| Compound | Space group | Case | lab value | Functional | Remark | Result |
|---|---|---|---|---|---|---|
| rhombohedral Cl6In2KY | R3 | - | - | MACE-MPA-0 (machine-learned potential) | - | elastic tensor component C44 4.61 GPa; Poisson's ratio (Hill) 0.377; aggregate compressional wave velocity VP 2.440 km s⁻¹; polycrystalline transverse sound velocity 1.084 km s⁻¹; elastic-constant Debye temperature TD 111.1 K |
| tetragonal CCuMnSc2 | P4/mmm | - | - | DFT (LDA) | not the ground state; doubtful | elastic tensor component C44 45.90 GPa; Poisson's ratio (Hill) 0.285; aggregate compressional wave velocity VP 6.845 km s⁻¹; polycrystalline transverse sound velocity 3.753 km s⁻¹; elastic-constant Debye temperature TD 516.5 K |
| Ru2Ni3PtAl6 | P4/mmm | - | - | PET-OMat-S (machine-learned potential) | - | elastic tensor component C44 99.32 GPa; Poisson's ratio (Hill) 0.293; aggregate compressional wave velocity VP 5.990 km s⁻¹; polycrystalline transverse sound velocity 3.240 km s⁻¹; elastic-constant Debye temperature TD 457.2 K |
| tetragonal uranium nitride bromide | P4/nmm | - | - | rVV10 | - | elastic tensor component C44 19.51 GPa; largest single-site spin moment (m_max) 1.594 μ_B; Poisson's ratio (Hill) 0.250 |
| rhombohedral AgCoNb4W2 | R-3m | - | - | MACE-MPA-0 (machine-learned potential) | - | elastic tensor component C44 44.80 GPa; Poisson's ratio (Hill) 0.381; aggregate compressional wave velocity VP 4.693 km s⁻¹; polycrystalline transverse sound velocity 2.055 km s⁻¹; elastic-constant Debye temperature TD 270.2 K |
| rhombohedral BaNi3 | R-3m | - | - | MACE-MPA-0 (machine-learned potential) | - | elastic tensor component C44 12.63 GPa; Poisson's ratio (Hill) 0.293; aggregate compressional wave velocity VP 4.140 km s⁻¹; polycrystalline transverse sound velocity 2.240 km s⁻¹; elastic-constant Debye temperature TD 273.7 K |
| Mn3Sn2Se2 | R-3m | - | - | SevenNet-l3i5 (machine-learned potential) | - | elastic tensor component C44 14.75 GPa; Poisson's ratio (Hill) 0.370; aggregate compressional wave velocity VP 4.450 km s⁻¹; polycrystalline transverse sound velocity 2.018 km s⁻¹; elastic-constant Debye temperature TD 258.4 K |
| tetragonal AgFe3Ti8 | P4/mmm | - | - | PET-OMat-S (machine-learned potential) | - | elastic tensor component C44 56.50 GPa; Poisson's ratio (Hill) 0.302; aggregate compressional wave velocity VP 5.930 km s⁻¹; polycrystalline transverse sound velocity 3.157 km s⁻¹; elastic-constant Debye temperature TD 426.1 K |
| cubic Ir7Ni | Fm-3m | - | - | DFT-r2SCAN | - | elastic tensor component C44 254.9 GPa; largest single-site spin moment (m_max) 1.107 μ_B; Poisson's ratio (Hill) 0.248; aggregate compressional wave velocity VP 5.535 km s⁻¹; polycrystalline transverse sound velocity 3.203 km s⁻¹; elastic-constant Debye temperature TD 439.4 K |
| trigonal As2HfSb2Zr3 | P3m1 | - | - | DFT-r2SCAN | - | elastic tensor component C44 107.9 GPa; Poisson's ratio (Hill) 0.262; aggregate compressional wave velocity VP 5.048 km s⁻¹; polycrystalline transverse sound velocity 2.866 km s⁻¹; elastic-constant Debye temperature TD 337.4 K |
| Hf2MnFeIr2Al2 | P-4m2 | - | - | DFT-PBEsol | - | elastic tensor component C44 112.1 GPa; Poisson's ratio (Hill) 0.297; aggregate compressional wave velocity VP 5.136 km s⁻¹; polycrystalline transverse sound velocity 2.761 km s⁻¹; elastic-constant Debye temperature TD 376.9 K |
| tetragonal Al2Ga5Sb7 | I-4m2 | - | - | PET-MAD-S 1.6+D3(BJ) (machine-learned potential) | - | elastic tensor component C44 37.15 GPa; Poisson's ratio (Hill) 0.270; Vickers hardness HV from an empirical formula 4.245 GPa; aggregate compressional wave velocity VP 4.143 km s⁻¹; polycrystalline transverse sound velocity 2.324 km s⁻¹; elastic-constant Debye temperature TD 251.8 K |
| rhombohedral Re3S4SnTe4 | R3m | - | - | MACE-MPA-0 (machine-learned potential) | - | elastic tensor component C44 8.38 GPa; Poisson's ratio (Hill) 0.269; aggregate compressional wave velocity VP 2.434 km s⁻¹; polycrystalline transverse sound velocity 1.369 km s⁻¹; elastic-constant Debye temperature TD 154.7 K |
| hexagonal ferrous sulfide | P63/mmc | - | FeS (P4/nmm): Debye temperature = 253.7 K (single crystal, calorimetric, T^3 term of heat capacity) | SevenNet-0 (machine-learned potential) | - | elastic tensor component C44 59.63 GPa; Poisson's ratio (Hill) 0.301; aggregate compressional wave velocity VP 4.875 km s⁻¹; polycrystalline transverse sound velocity 2.601 km s⁻¹; elastic-constant Debye temperature TD 372.8 K |
| IrCo4 | I4/m | - | - | PET-OMat-S (machine-learned potential) | - | elastic tensor component C44 139.5 GPa; Poisson's ratio (Hill) 0.212; aggregate compressional wave velocity VP 4.660 km s⁻¹; polycrystalline transverse sound velocity 2.816 km s⁻¹; elastic-constant Debye temperature TD 408.5 K |
| hexagonal CaCdOS | P63mc | at the lattice parameters of CaZnOS | - | MACE-MPA-0 (machine-learned potential) | - | elastic tensor component C44 17.02 GPa; Poisson's ratio (Hill) 0.403; aggregate compressional wave velocity VP 5.432 km s⁻¹; polycrystalline transverse sound velocity 2.194 km s⁻¹; elastic-constant Debye temperature TD 283.9 K |
| Zr3Ga | Pm-3m | - | - | DFT-r2SCAN | - | elastic tensor component C44 75.94 GPa; Poisson's ratio (Hill) 0.269; aggregate compressional wave velocity VP 5.099 km s⁻¹; polycrystalline transverse sound velocity 2.869 km s⁻¹; elastic-constant Debye temperature TD 347.3 K |
| trigonal Nb3Pd12Ti | P-3m1 | - | - | SevenNet-0 (machine-learned potential) | - | elastic tensor component C44 31.88 GPa; Poisson's ratio (Hill) 0.400; aggregate compressional wave velocity VP 4.787 km s⁻¹; polycrystalline transverse sound velocity 1.953 km s⁻¹; elastic-constant Debye temperature TD 263.3 K |
| Co2NiAl3 | P3m1 | - | - | SevenNet-0 (machine-learned potential) | - | elastic tensor component C44 38.11 GPa; Poisson's ratio (Hill) 0.359; aggregate compressional wave velocity VP 5.996 km s⁻¹; polycrystalline transverse sound velocity 2.814 km s⁻¹; elastic-constant Debye temperature TD 395.5 K |
| rhombohedral GdNdO2 | R-3m | - | - | SevenNet-0 (machine-learned potential) | - | elastic tensor component C44 50.18 GPa; Poisson's ratio (Hill) 0.313; aggregate compressional wave velocity VP 4.351 km s⁻¹; polycrystalline transverse sound velocity 2.269 km s⁻¹; elastic-constant Debye temperature TD 302.1 K |
| Ca2MnS3 | P-3m1 | - | - | MACE-MPA-0 (machine-learned potential) | not the ground state | elastic tensor component C44 37.86 GPa; Poisson's ratio (Hill) 0.267; aggregate compressional wave velocity VP 6.111 km s⁻¹; polycrystalline transverse sound velocity 3.444 km s⁻¹; elastic-constant Debye temperature TD 410.7 K |
| NbRuMo6 | P4/mmm | - | - | PET-OMat-S (machine-learned potential) | - | elastic tensor component C44 90.66 GPa; Poisson's ratio (Hill) 0.319; aggregate compressional wave velocity VP 6.053 km s⁻¹; polycrystalline transverse sound velocity 3.118 km s⁻¹; elastic-constant Debye temperature TD 413.8 K |
| trigonal ordered CdSe0.25Te0.75 | P3m1 | at the lattice parameters of Cd4STe3 | - | SevenNet-0 (machine-learned potential) | - | elastic tensor component C44 8.26 GPa; Poisson's ratio (Hill) 0.400; aggregate compressional wave velocity VP 3.031 km s⁻¹; polycrystalline transverse sound velocity 1.237 km s⁻¹; elastic-constant Debye temperature TD 128.9 K |
| Ir2Cu3Al3 | P3m1 | - | - | PET-OMAD-S (machine-learned potential) | - | elastic tensor component C44 18.72 GPa; Poisson's ratio (Hill) 0.411; aggregate compressional wave velocity VP 4.398 km s⁻¹; polycrystalline transverse sound velocity 1.705 km s⁻¹; elastic-constant Debye temperature TD 238.1 K |